DFT results

With DFT-PBEsol, we obtain for InGa4P3As2 (R3m) (-1% biaxial strain in the (10-10) plane) a m_e* of 0.14 m0.
With DFT-PBE, we obtain for ScTa3Fe8 (P3m1) (ferromagnetic) (remark: doubtful) a density of states within about 0.4 eV of the Fermi energy of 1.160 states/eV per atom and a maximum local spin moment of 1.587 Bohr magnetons.
Calculations on Ba3VCr2O9 (P63/mmc) with PBE+U yield a maximum local spin moment of 2.670 Bohr magnetons.
Measurements on Si (Cmcm) find a smallest direct gap of 1.39 eV (powder, optical absorption edge). With DFT (LDA), we obtain for open-framework Si (Si24) (Cmcm) a calculated lowest direct bandgap of 0.473 eV.
Calculations on CaTaSbO6 (F-43m) with DFT-PBEsol (remark: doubtful) yield a directionally averaged hole effective mass (harmonic mean) of 1.408 m0.
In the lab, unstrained SnF2 (P212121) shows a volume of 18.11 Å³/atom (diffraction). With DFT-PBEsol, we obtain for tetragonal stannous fluoride ((001) biaxial strain, ε = +2%) a cell volume per atom of 18 Å^3/atom.
Calculations on MgBe2P2 (P-3m1) (-0.8% uniaxial strain along [11-20]) with DFT (LDA) yield a lowest q = 0 optical phonon frequency ν_opt (minus sign if imaginary) of 162.4 cm⁻¹, a one-third of the trace of the high-frequency dielectric tensor of 9.696 and an isotropically averaged refractive index n(λ → ∞) of 3.114.
With DFT-PBE, we obtain for IrCu3Al8 (C222) (-3% biaxial strain in the (010) plane) a cell volume per atom of 15 Å^3/atom.